monoclinic Na$_{3}$BiPu$_{2}$Te$_{6}$ (C2/m, No. 12) by r2SCAN+rVV10 => magnetic moment 0.00 μ_B/atom
monoclinic SrFeF$_{5}$ (P2$_{1}$/c, No. 14) by r2SCAN+U => magnetic moment 0.00 μ_B/atom
orthorhombic Pd$_{3}$CrO$_{6}$ (Cmmm, No. 65) by r2SCAN => magnetic moment 0.00 μ_B/atom
tetragonal Ca$_{2}$LaAg (P4mm, No. 99) by r2SCAN => magnetic moment 0.18 μ_B/atom
In2TaF8 (P-1) by r2SCAN+rVV10 => magnetic moment 0.00 μ_B/atom
Ag2V2O7 (C2/m) by r2SCAN => magnetic moment 0.00 μ_B/atom
monoclinic K$_{2}$PaUSe$_{4}$ (P2/m, No. 10) by r2SCAN+rVV10 => magnetic moment 0.00 μ_B/atom
YbP5 (P21) by r2SCAN => magnetic moment 0.00 μ_B/atom
orthorhombic Zr$_{6}$Co$_{5}$Ni (Immm, No. 71) by r2SCAN => magnetic moment 0.33 μ_B/atom
CsPtF6 (R-3m) by r2SCAN => magnetic moment 0.12 μ_B/atom
tetragonal Cs$_{2}$VF$_{4}$ (I4/mmm, No. 139) by r2SCAN+U => magnetic moment 0.00 μ_B/atom
CeIrSn (P-62m) by r2SCAN => magnetic moment 0.00 μ_B/atom
rhombohedral Tl$_{3}$MnIn$_{3}$Cl$_{8}$ (R$\bar{3}$m, No. 166) by r2SCAN+U+rVV10 => magnetic moment 0.33 μ_B/atom
rhombohedral Y$_{3}$C (R$\bar{3}$m, No. 166) by r2SCAN => magnetic moment 0.24 μ_B/atom
Cs3TlCr2Br9 (P-3m1) by r2SCAN+U+rVV10 => magnetic moment 0.00 μ_B/atom
hexagonal EuCuAs (P6$_{3}$/mmc, No. 194) by r2SCAN => magnetic moment 2.33 μ_B/atom; vs expt.: saturation moment per atom = 2.353 μB (hexagonal BeZrSi-type, single crystal, in a saturating field, 2 K, magnetometry)